First-principles data

At the DFT (r2SCAN) level, FeGe2 (iron digermanide) [P4_2/mnm, tetragonal] shows an average volume per atom of 16.4 Å³/atom.
At the hybrid DFT (HSE06) level, ZnMg3O [Pm-3m, cubic] shows an average volume per atom of 15.3 Å³/atom.
At the optB88-vdW level, PtI2Br2 [P2/m, monoclinic] shows an average volume per atom of 30.1 Å³/atom.
According to DFT (PBEsol), BaTiF6 [R-3m] (+1.2% uniaxial strain along [11-20]) has an average volume per atom of 14.2 Å³/atom.
According to SCAN+rVV10, epsilon-SnAg3 (+2% biaxial strain in the (001) plane) has an average volume per atom of 18.7 Å³/atom. Measurements on unstrained SnAg3 (Pmmn) find a volume of 18.49 Å³/atom (diffraction).
At the r²SCAN+SOC level, VLi3S3Se [R3m, rhombohedral] shows an average volume per atom of 26.8 Å³/atom.
According to DFT (PBEsol), hexagonal gallium nitride has an average volume per atom of 11.4 Å³/atom. Experiment gives it a volume of 11.52 Å³/atom (diffraction).
According to PET-OMAD-S (machine-learned potential), Cd2CaAs2 [P-3m1, trigonal] has an average volume per atom of 23.5 Å³/atom. In the lab, it shows a volume of 23.99 Å³/atom (diffraction).